Simulation summary

According to PBEsol, Mn2Au3 (I4/mmm, no. 139) (under biaxial strain of +1% in the (001) plane) has a lattice constant a of 3.346 Å, a lattice parameter c of 14.32 Å, a crystallographic density Dx of 14.51 g/cm^3, an average nearest-neighbor distance ⟨dNN⟩ of 2.728 Å, a min. Mn–1NN distance of 2.712 Å and a first-shell Mn bond distance (max.) of 3.346 Å.
According to r2SCAN, pyrochlore Lu2V2O7 (Fd-3m, no. 227) (at p = 4 GPa) has a lattice constant a of 9.860 Å, a crystallographic density Dx of 7.813 g/cm^3, an average nearest-neighbor distance ⟨dNN⟩ of 1.980 Å, a min. O–1NN distance of 1.923 Å, a first-shell O bond distance (max.) of 2.135 Å and a ΔV/V of -1.770 %. As measured, Lu2V2O7 (Fd-3m) at ambient pressure has a = 9.94 Å (powder XRD).
At the r2SCAN level, Pt8Cu3AgGa4 (Immm, no. 71) (at p = 5 GPa) shows a lattice constant a of 5.656 Å, a unit-cell parameter b of 6.988 Å, a lattice parameter c of 11.32 Å, a crystallographic density Dx of 15.87 g/cm^3, an average nearest-neighbor distance ⟨dNN⟩ of 2.622 Å and a min. Cu–1NN distance of 2.596 Å.
At the r2SCAN level, MgCo2BiO6 (R3, no. 146) (at p = 8 GPa) shows a lattice constant a of 5.134 Å, a lattice parameter c of 12.71 Å, a crystallographic density Dx of 7.677 g/cm^3, an average nearest-neighbor distance ⟨dNN⟩ of 1.928 Å, a min. Bi–1NN distance of 2.177 Å and a first-shell Bi bond distance (max.) of 2.329 Å.
At the r2SCAN level, Co2AlInO8 (P-1) (no spin) shows a lattice constant a of 4.612 Å, a lattice parameter c of 5.158 Å, a crystallographic density Dx of 5.654 g/cm^3 and an average nearest-neighbor distance ⟨dNN⟩ of 1.862 Å.
At the r2SCAN level, GaH3 (R-3c, no. 167) (at p = 10 GPa) shows a lattice constant a of 4.164 Å, a lattice parameter c of 11.47 Å, a crystallographic density Dx of 4.210 g/cm^3 and an average nearest-neighbor distance ⟨dNN⟩ of 1.699 Å.
At the r2SCAN level, Ba2AgPd3Zn4 (C222, no. 21) shows a lattice constant a of 6.465 Å, a unit-cell parameter b of 10.22 Å, a lattice parameter c of 6.503 Å, a crystallographic density Dx of 7.447 g/cm^3 and an average nearest-neighbor distance ⟨dNN⟩ of 2.734 Å.
According to HSE06, RhC6N6H3 (P-31m) (-2.4% biaxial strain in the (0001) plane) has a lattice constant a of 6.552 Å, a lattice parameter c of 5.819 Å, a crystallographic density Dx of 2.011 g/cm^3, an average nearest-neighbor distance ⟨dNN⟩ of 1.223 Å, a min. C–1NN distance of 1.148 Å and a first-shell C bond distance (max.) of 1.148 Å. In the lab, unstrained RhC6N6H3 (trigonal, P-31m) shows a = 6.56, c = 5.89 Å.
According to HSE06+D3, ZrPtSSe3 (Pm, no. 6) has a lattice constant a of 6.043 Å, a unit-cell parameter b of 3.687 Å, a lattice parameter c of 6.078 Å, a crystallographic density Dx of 6.809 g/cm^3, an average nearest-neighbor distance ⟨dNN⟩ of 2.484 Å and a ∠(a, c) of the conventional cell of 90.42 degrees.
At the r2SCAN level, AlAuB4 (P6/mmm, no. 191) (at p = 9 GPa) shows a lattice constant a of 2.998 Å, a lattice parameter c of 7.016 Å, a crystallographic density Dx of 8.127 g/cm^3, an average nearest-neighbor distance ⟨dNN⟩ of 1.977 Å, a min. Al–1NN distance of 2.287 Å and a first-shell Al bond distance (max.) of 2.287 Å.
According to PBEsol, UCoGa (P-62m, no. 189) has a lattice constant a of 6.432 Å, a lattice parameter c of 3.952 Å, a crystallographic density Dx of 12.90 g/cm^3, an average nearest-neighbor distance ⟨dNN⟩ of 2.580 Å, a min. U–1NN distance of 2.738 Å and a first-shell U bond distance (max.) of 3.321 Å. In experiments on it, a = 6.693 Å (295 K) and the density is 11.96 g/cm³ (300 K).
At the r2SCAN level, ordered Sc0.75Al0.25N (P2/m, no. 10) shows a lattice constant a of 5.417 Å, a unit-cell parameter b of 3.117 Å, a lattice parameter c of 10.33 Å, a crystallographic density Dx of 4.209 g/cm^3, an average nearest-neighbor distance ⟨dNN⟩ of 2.166 Å and a ∠(a, c) of the conventional cell of 99.86 degrees.
According to PBEsol, Ru3CoCu6Al2 (Cm, no. 8) ([010] axis strained uniaxially by +3%) has a lattice constant a of 13.44 Å, a unit-cell parameter b of 4.086 Å, a lattice parameter c of 5.978 Å, a crystallographic density Dx of 8.985 g/cm^3, an average nearest-neighbor distance ⟨dNN⟩ of 2.457 Å and a min. Cu–1NN distance of 2.410 Å.
According to HSE06, ordered Sr2AsCl0.5Br0.5 (P-1, no. 2) (chemically ordered, P2/m) has a lattice constant a of 7.761 Å, a unit-cell parameter b of 4.534 Å, a lattice parameter c of 7.858 Å, a crystallographic density Dx of 3.928 g/cm^3 and an average nearest-neighbor distance ⟨dNN⟩ of 3.123 Å.
According to r2SCAN, ordered Ge0.75Si0.25 (P21/m, no. 11) (under biaxial strain of -2% in the (001) plane) has a lattice constant a of 6.395 Å, a unit-cell parameter b of 3.873 Å, a lattice parameter c of 6.893 Å, a crystallographic density Dx of 4.785 g/cm^3, an average nearest-neighbor distance ⟨dNN⟩ of 2.386 Å and a min. Si–1NN distance of 2.354 Å.
At the r2SCAN+D3(BJ) level, C5H4N2O3S2 (P-1, no. 2) (under biaxial strain of -1.2% in the (001) plane) shows a lattice constant a of 5.705 Å, a unit-cell parameter b of 7.262 Å, a lattice parameter c of 9.069 Å, a crystallographic density Dx of 1.981 g/cm^3, an average nearest-neighbor distance ⟨dNN⟩ of 1.232 Å and a min. S–1NN distance of 1.734 Å. Experiment gives C5H4N2O3S2 (P-1) a = 5.833, b = 7.459, c = 9.197 Å (293 K, X-ray diffraction, on the paper's own axes).